hexagonal Al1 Hf1 Ni1 Pd1 (No. 186) by GGA-PBEsol => density of states within about 0.2 eV of the Fermi level 0.591 states/eV per atom, shear modulus (Hill average) 62.94 GPa, Young's modulus (Hill average) 167.8 GPa, elastic constant C11 256.0 GPa, elastic constant C12 132.7 GPa, elastic constant C13 116.4 GPa
tetragonal Mo1 Ni1 Ti2 (No. 123), (110) surface, 8.7 Å slab by r²SCAN => density of states within about 0.2 eV of the Fermi level 0.984 states/eV per atom
monoclinic As2 Ba6 Pt1 (No. 12) by HSE => density of states within about 0.2 eV of the Fermi level 0.432 states/eV per atom
rhombohedral Ta6 Zn7 (No. 166), (10-11) surface, 12.8 Å slab by HSE => density of states within about 0.2 eV of the Fermi level 0.496 states/eV per atom
layered perovskite Sr2VO4, (100) surface, 3.8 Å slab by vdW-DF => density of states within about 0.2 eV of the Fermi level 0.402 states/eV per atom, spin polarisation near the Fermi level 99.99 %, largest spin moment on one atom 0.900 μB
tetragonal Co3 Mo1 Ti4 (No. 123), (110) surface, 8.5 Å slab by r2SCAN+rVV10 => density of states within about 0.2 eV of the Fermi level 0.748 states/eV per atom
tetragonal Hf4 N4 Nb1 (No. 87) by HSE => density of states within about 0.2 eV of the Fermi level 0.243 states/eV per atom
VRuRhZn (F-43m), (110) surface, 6.3 Å film by GGA-PBEsol => density of states within about 0.2 eV of the Fermi level 0.884 states/eV per atom
orthorhombic Al8 Co2 Fe1 (No. 71), (001) surface, 10.6 Å slab by GGA-PBEsol (remark: not the ground state) => density of states within about 0.2 eV of the Fermi level 0.412 states/eV per atom, spin polarisation near the Fermi level 3.84 %, largest spin moment on one atom 0.400 μB
rhombohedral Bi2 In1 Te4 (No. 166), 2D form, 1 ML by rVV10 => density of states within about 0.2 eV of the Fermi level 0.564 states/eV per atom
tetragonal Co1 Ni2 Pd1 (No. 123), (110) surface, 5.4 Å slab by r²SCAN => density of states within about 0.2 eV of the Fermi level 1.049 states/eV per atom, spin polarisation near the Fermi level -74.88 %, largest spin moment on one atom 2.163 μB
rhombohedral Mg3 Rh4 V1 (No. 166), (10-10) surface, 6.2 Å slab by r²SCAN => density of states within about 0.2 eV of the Fermi level 0.581 states/eV per atom
tetragonal Cu1 Ge2 Pd1 Sr1 (No. 119) by r2SCAN+SOC => density of states within about 0.2 eV of the Fermi level 0.452 states/eV per atom
tetragonal Al4 Cr2 Zr1 (No. 139) by LDA => density of states within about 0.2 eV of the Fermi level 0.806 states/eV per atom
monoclinic Hf1 Se2 Ta1 Te2 (No. 10) by rVV10 => density of states within about 0.2 eV of the Fermi level 0.471 states/eV per atom, shear modulus (Hill average) 22.01 GPa, Young's modulus (Hill average) 54.47 GPa, Poisson's ratio (Hill average) 0.237
hexagonal C2 Ga1 Ge1 Mo4 (No. 187), (11-20) surface, 7.7 Å slab by vdW-DF3-opt1 => density of states within about 0.2 eV of the Fermi level 0.618 states/eV per atom
rhombohedral Cu2 Mg4 Zn1 (No. 166), (0001) surface, 7.0 Å slab by GGA-PBEsol (remark: doubtful) => density of states within about 0.2 eV of the Fermi level 0.385 states/eV per atom
orthorhombic B1 Ru3 (No. 63), (110) surface, 10.6 Å slab by GGA-PBEsol => density of states within about 0.2 eV of the Fermi level 0.935 states/eV per atom
Cr3CAs (Cmcm) by HSE (remark: not the ground state) => density of states within about 0.2 eV of the Fermi level 0.336 states/eV per atom, spin polarisation near the Fermi level -3.73 %, largest spin moment on one atom 2.674 μB
TaNbWMo, (110) film, about 9 Å thick, with Ru for the outermost Mo by GGA-PBEsol => density of states within about 0.2 eV of the Fermi level 0.822 states/eV per atom
tetragonal Sn1 Ta8 (No. 139), (100) surface, 4.9 Å slab by HSE => density of states within about 0.2 eV of the Fermi level 0.518 states/eV per atom
CoCu4, (0001) film, about 10 Å thick ({111} on the underlying cubic axes), with Fe for the outermost Cu by MS-B86bl => density of states within about 0.2 eV of the Fermi level 0.738 states/eV per atom, spin polarisation near the Fermi level -57.35 %, largest spin moment on one atom 2.841 μB
hexagonal Mg2 Si1 (No. 189) by rev-vdW-DF2 => density of states within about 0.2 eV of the Fermi level 0.238 states/eV per atom
BaAu4As2, (100) film, about 12 Å thick (on the ordered crystal's own axes), with Hg for the outermost Au by rev-vdW-DF2 (remark: doubtful) => density of states within about 0.2 eV of the Fermi level 0.451 states/eV per atom
tetragonal Pb1 Te3 (No. 129), (100) surface, 13.4 Å slab by optPBE-vdW => density of states within about 0.2 eV of the Fermi level 0.201 states/eV per atom
Np2Rh2In (P4/mbm), (100) surface, 3.7 Å film by r²SCAN => density of states within about 0.2 eV of the Fermi level 0.650 states/eV per atom, spin polarisation near the Fermi level 11.63 %, largest spin moment on one atom 3.956 μB
tetragonal Mn1 Rh2 Sb1 (No. 139), (100) surface, 4.1 Å slab by GGA-PBEsol => density of states within about 0.2 eV of the Fermi level 0.712 states/eV per atom, spin polarisation near the Fermi level 10.36 %, largest spin moment on one atom 4.061 μB
Au1 Co2 Sc4, slab cut parallel to the (0001) plane, thickness t ≈ 14 Å (ordered-cell indices), Ti substitution at the outermost Sc sites by GGA-PBEsol (remark: doubtful) => density of states within about 0.2 eV of the Fermi level 0.677 states/eV per atom, spin polarisation near the Fermi level -1.97 %, largest spin moment on one atom 0.616 μB
Ni (Fm-3m) by r²SCAN => density of states within about 0.2 eV of the Fermi level 1.284 states/eV per atom, mean Fermi velocity 3.407 10⁵ m/s, spin polarisation near the Fermi level -78.15 %, largest spin moment on one atom 0.739 μB; vs experiment: ordered moment 0.62 μB (for Ni, neutron scattering)
Ni3Si4 (R-3m) by GGA-PBEsol => density of states within about 0.2 eV of the Fermi level 0.313 states/eV per atom
monoclinic Nb1 Ta10 (No. 12), (001) surface, 7.1 Å slab by GGA-PBEsol => density of states within about 0.2 eV of the Fermi level 1.006 states/eV per atom
Pd2CuSn4 (R-3m) by WC => density of states within about 0.2 eV of the Fermi level 0.377 states/eV per atom